BaSi₂O₅ (#36) / GGA-PBE / formation energy: -2.9 eV atom⁻¹; vs observed: BaSi2O5 (Pnma): formation enthalpy -585.5 kcal/mol (298 K)
cubic double perovskite La₂CoMnO₆ / GGA-PBE / total magnetic moment per atom: 0.4 μB per atom; vs observed: La2CoMnO6 (P21/c): saturation moment per atom 0.568 μB (powder, 5 K, vibrating-sample magnetometry at 5 T)
MnGeTe3 (Cc) / r²SCAN+rVV10 / total magnetic moment per atom: 0.0 μB per atom
Mg₆SiSb₂Te (#4) / GGA-PBE / V/N: 28 Å³ per atom
Ca3SbN (Pm-3m) / AFQMC on cohesion (with the RPA's size correction) / AFQMC cohesive energy: 3.82 eV atom⁻¹ / relative correlation contribution to the cohesive energy: 44 %
TlCaCl3 (Pnma) / r²SCAN+rVV10 / V/N: 28 Å³ per atom
NdAuSb2 (P4/nmm) / r²SCAN+rVV10 / density: 9.65 g/cm³ / ΔE vs. competing phases: 37 meV atom⁻¹ / DOS(E_F): 0.26 per eV per atom
NaErP₂S₆ (#2) / HSE06 (remark: 4f levels left out) / computed minimum direct band gap: 3.61 eV
RbCuO (#63) / r²SCAN+rVV10 / density: 3.99 g/cm³ / ΔE vs. competing phases: 15 meV atom⁻¹ / cohesive energy: 3.66 eV atom⁻¹
MgAgGe (#216), spin-unpolarized / GGA-PBE / bulk modulus B: 60 GPa
NaVP₂S₆ (#43) / r²SCAN / formation energy: -0.7 eV atom⁻¹
KFeS₂ (#122) / r²SCAN / largest local moment: 3.39 μB / J_s: 0.00 T / lowest energy among non-FM spin configurations, referenced to FM: -519 meV per magnetic atom; vs observed: KFeS2 (phase not stated): ordered moment 2.43 μB (single crystal, for Fe, 4.2 K, neutron diffraction)
PaSc (I41/amd), no spin / r²SCAN / density: 9.53 g/cm³ / cohesive energy: 5.08 eV atom⁻¹ / DOS(E_F): 1.35 per eV per atom
CaIn₂S₄ (#164) / r²SCAN+rVV10 / computed band gap E_g: 1.0 eV; vs observed: CaIn2S4 (Fd-3m): optical gap 2.03 eV (powder, direct, hydrothermal microspheres, UV-Vis DRS Tauc plot)
zinc blende CdSe / r²SCAN / density: 5.51 g/cm³ / ΔE vs. competing phases: -415 meV atom⁻¹ / cohesive energy: 2.56 eV atom⁻¹; vs observed: density 5.74 g/cm³ (zincblende, 300 K); CdSe (P63mc): cohesive energy 484 kJ/mol (heats of formation)
ScMnSb (#189), double counting: fixed, kelvin: 600 / PBEsol+DMFT at 600 K with a fixed double counting, paramagnetic / paramagnetic DMFT band gap: 0.0 eV / largest screened local moment along one axis from paramagnetic DMFT: 3.2 μB / maximum instantaneous local moment along a single axis (DMFT): 3.40 μB